Computed values

compound	space group	case	functional	remark	result	experiment
Ba2GeAs2	P21/c	(110) surface	r2SCAN+rVV10	-	surface energy 0.64 J m-2	-
SrZn₄Te₅	P3m1, no. 156	-	r2SCAN+rVV10	-	enthalpy of formation -0.67 eV/atom	-
LiH₉C₅O₂	P2₁/c, no. 14	-	r2SCAN+rVV10	-	atomic volume 8.4 Å^3/atom	volume 8.75 Å³/atom (100 K, diffraction)
AgCSeO₃F₃	R3̄, no. 148	-	r2SCAN+rVV10	-	mass density 3.69 g/cc; formation energy with respect to competing phases 372 meV/atom; cohesive energy 3.76 eV/atom	-
Ba3Cu4Sb4	Immm	(121) surface	r2SCAN	-	work function Φ 3.29 eV	-
Cu2GeTe3	Imm2	-	r2SCAN+rVV10	-	surface energy γ of the lowest-energy face in its most stable termination 0.32 J m-2; Φ (lowest-energy face, lowest-energy termination) 4.28 eV	-
Cu₂ZnIn₂S₅	C222₁, no. 20	(011)-oriented surface	r2SCAN+rVV10	-	VBM depth below vacuum 5.29 eV	-
Ba₁₇PbCr₁₂S₃₆	C2, no. 5	(201̄)-oriented surface	r2SCAN	may be polar	surface energy 0.68 J m-2	-
CdZn₃Se₄	P4̄3m, no. 215	S interstitial defect	r2SCAN, against HSE06's band edges	-	donor level below the CBM 1.73 eV; distance of the deepest charge transition level from the closer band edge 0.36 eV	-
ZnGaPS	R3m, no. 160	-	r2SCAN	no self-trapped carrier was found	hole self-trapping energy 0.00 eV	-
Nb₂Be	I4/mcm, no. 140	-	r2SCAN	-	magnetization M 0.00 μB per atom	-
SrV4O9	P4/n	-	r2SCANh	-	magnetization M 0.00 μB per atom	-
Cu8In4Al4OS15	P1	no spin	HSEsol	-	enthalpy of formation -0.86 eV/atom	-
Nb₂Te₂Se	P2₁/m, no. 11	-	r2SCAN+rVV10	-	mass density 7.45 g/cc; formation energy with respect to competing phases 7 meV/atom; cohesive energy 4.96 eV/atom; DOS(E_F) 0.46 per eV per atom	-
Re2Al	I4/mmm	-	r2SCAN+rVV10	-	magnetization M 0.00 μB per atom	-
Ta₃Al₂Si₄	C2, no. 5	(131)-oriented surface	r2SCAN	-	surface energy 2.17 J m-2	-
LaYTe3	Fddd	-	HSE06	-	enthalpy of formation -1.73 eV/atom	-
Ca2Pt3O8	C2/m	-	HSE06	-	calculated minimum vertical gap between the valence and conduction bands 3.28 eV	-
barite-type BaCrO₄	-	-	r2SCAN+rVV10	-	calculated band-gap energy 3.22 eV	band gap 2.63 eV
La12Sn5Se28	P1	(011) surface	r2SCAN+rVV10	-	surface energy 0.68 J m-2	-
ScTi₃N	Pmn2₁, no. 31	-	r2SCAN	-	atomic volume 15.8 Å^3/atom	-
Ti₃Nb₂	I4/mmm, no. 139	(001)-oriented surface	r2SCAN+rVV10	-	work function Φ 3.44 eV	-
BiInS3	P21/m	-	r2SCAN+rVV10	-	E_b (hydrogenic acceptor) 14.7 meV; effective Bohr radius of a hydrogenic acceptor 15.2 Å; hydrogenic donor binding energy 5.3 meV; hydrogenic donor radius 42.7 Å; ε_static (point-charge screening) 32.1	-
NiMnP₂O₇	C2, no. 5	-	r2SCAN+U	-	mass density 3.97 g/cc; formation energy with respect to competing phases 0 meV/atom	-
Ag2InGaO4	C2/m	-	r2SCAN	-	enthalpy of formation -1.30 eV/atom	-
NaLiAs₂S₄	P1, no. 1	-	r2SCAN	-	calculated band-gap energy 1.58 eV	-
Ca₃LaCr₂Ti₂O₁₂	P1, no. 1	-	r2SCAN+U	-	atomic volume 11.2 Å^3/atom	-
La₃SnN₂	Pmmn, no. 59	-	HSE06	-	mass density 6.11 g/cc; formation energy with respect to competing phases 50 meV/atom	-
rhombohedral C60 polymer (C)	-	substitutional Fe impurity	the study of a defect in HSE06 (with r2SCAN+rVV10's lattice and size correction)	-	donor level below the CBM (HSE06) 0.45 eV; HSE06 trap depth of the deepest defect level, relative to the nearest band edge 0.45 eV	-
ZrTi2VC4	Cmmm	-	r2SCAN	-	enthalpy of formation -0.82 eV/atom	-
tetragonal Mn2B	I4/mcm	(111) surface	r2SCAN	-	surface energy 2.75 J m-2	-
Ti₂Co₃Sn	P3̄m1, no. 164	(112̄1)-oriented surface	r2SCAN	-	surface energy 2.27 J m-2	-